## spinel cadmium dichromium tetraoxide
rVV10 results
remark: without LO-TO splitting
highest optical phonon frequency at Γ: 648 cm⁻¹
lab value: highest zone-centre phonon = 647 cm⁻¹ (cubic spinel, single crystal, 290 K, Raman scattering)

## 1T-ZrS2 [P-3m1]
revPBE results
remark: it relaxed far from the starting structure; without LO-TO splitting
highest optical phonon frequency at Γ: 321 cm⁻¹
lab value: highest zone-centre phonon = 335 cm⁻¹ (Raman at room temperature)

## galena (lead monosulfide) [Fm-3m]
PET-OMat, harmonic, on a structure that the potential relaxed and DFT didn't results
remark: without LO-TO splitting
highest optical phonon frequency at Γ: 43 cm⁻¹
lab value: highest zone-centre phonon = 65.04 cm⁻¹ (300 K, zone-centre TO phonon)

## wittichenite (Cu3BiS3)
LAK results
remark: without LO-TO splitting
highest optical phonon frequency at Γ: 332 cm⁻¹
lab value: Cu3BiS3 (P212121): highest zone-centre phonon = 331 cm⁻¹ (film, Raman)

## K3SbS4 [Cmc21]
PET-OMat, harmonic, on a structure that the potential relaxed and DFT didn't results
remark: without LO-TO splitting
highest optical phonon frequency at Γ: 366 cm⁻¹
lab value: highest zone-centre phonon = 390 cm⁻¹ (powder, Raman)

## H-phase AlTi2C
r²SCAN+rVV10 results
remark: without LO-TO splitting
highest optical phonon frequency at Γ: 655 cm⁻¹

## cobalt triantimonide skutterudite
DFT (LDA) results
remark: without LO-TO splitting
highest optical phonon frequency at Γ: 281 cm⁻¹
lab value: highest zone-centre phonon = 275 cm⁻¹ (skutterudite, infrared-active Fu mode, far-infrared reflection)

## cubic barium zirconium oxide
revPBE+D3 results
remark: without LO-TO splitting
highest optical phonon frequency at Γ: 491 cm⁻¹
lab value: highest zone-centre phonon = 520 cm⁻¹ (cubic perovskite, ceramic, IR spectroscopy)

## zincblende indium monophosphide
vdW-DF2 results
remark: without LO-TO splitting
highest optical phonon frequency at Γ: 263 cm⁻¹
lab value: highest zone-centre phonon = 306.9 cm⁻¹ (zinc blende (B3), confocal micro-Raman)

## manganosite (manganous oxide)
vdW-DF3-opt2 results
remark: without LO-TO splitting
highest optical phonon frequency at Γ: 279 cm⁻¹
lab value: highest zone-centre phonon = 292 cm⁻¹ (antiferromagnetic, rhombohedrally distorted rocksalt, single crystal, 5 K, far-infrared reflectivity)

## zinc-blende ZnS [F-43m]
optB88-vdW results
remark: without LO-TO splitting
highest optical phonon frequency at Γ: 265 cm⁻¹
lab value: highest zone-centre phonon = 278 cm⁻¹ (at 16 K, by Raman scattering)

## InTi2C MAX phase
RPBE results
remark: without LO-TO splitting
highest optical phonon frequency at Γ: 609 cm⁻¹

## magnesium ferrite [Imma]
LAK results
remark: without LO-TO splitting
highest optical phonon frequency at Γ: 688 cm⁻¹

## rhombohedral chromic bromide
vdW-DF3-opt2 results
remark: without LO-TO splitting
highest optical phonon frequency at Γ: 293 cm⁻¹
lab value: highest zone-centre phonon = 278 cm⁻¹ (rhombohedral BiI3 type, single crystal, Raman spectroscopy)

## cubic boron monophosphide
AM05 results
remark: without LO-TO splitting
highest optical phonon frequency at Γ: 814 cm⁻¹
lab value: highest zone-centre phonon = 794 cm⁻¹ (zinc blende, 300 K, Raman scattering)

## kyawthuite (bismuth antimonate)
rVV10 results
remark: without LO-TO splitting
highest optical phonon frequency at Γ: 689 cm⁻¹
lab value: highest zone-centre phonon = 783 cm⁻¹ (powder, Raman)

## wurtzite indium mononitride [P6_3mc]
revPBE+D3 results
remark: without LO-TO splitting
highest optical phonon frequency at Γ: 559 cm⁻¹
lab value: InN (F-43m): highest zone-centre phonon = 457 cm⁻¹ (film, Raman scattering)

## B2 caesium iodide
DFT-r2SCAN results
remark: without LO-TO splitting
highest optical phonon frequency at Γ: 57 cm⁻¹
lab value: highest zone-centre phonon = 63.71 cm⁻¹ (measured phonon dispersion)

## ilmenite nickel titanium trioxide
MS2 results
remark: without LO-TO splitting
highest optical phonon frequency at Γ: 688 cm⁻¹
lab value: highest zone-centre phonon = 705 cm⁻¹ (powder, Raman spectroscopy)

## ZnCo2O4 [Fd-3m]
PBE+D3 results
remark: without LO-TO splitting
highest optical phonon frequency at Γ: 689 cm⁻¹
lab value: ZnCo2O4 (spinel, Fd-3m): highest zone-centre phonon = 686.31 cm⁻¹ (A1g, highest Raman mode, cation-disordered electrodeposited film, Raman spectroscopy)

## 2H-tungsten(IV) selenide
r²SCAN+rVV10, harmonic results
remark: without LO-TO splitting
highest optical phonon frequency at Γ: 310 cm⁻¹
lab value: highest zone-centre phonon = 310 cm⁻¹ (resonant Raman scattering)

## B1 calcium monosulfide
HSEsol results
remark: without LO-TO splitting
highest optical phonon frequency at Γ: 235 cm⁻¹
lab value: highest zone-centre phonon = 229 cm⁻¹ (single crystal, infrared reflection)

## perovskite potassium trifluorocuprate(II) [I4/mcm]
vdW-DF2 results
remark: without LO-TO splitting
highest optical phonon frequency at Γ: 440 cm⁻¹

## GdK3F6 [P2_1/c]
rev-vdW-DF2 results
remark: without LO-TO splitting
highest optical phonon frequency at Γ: 448 cm⁻¹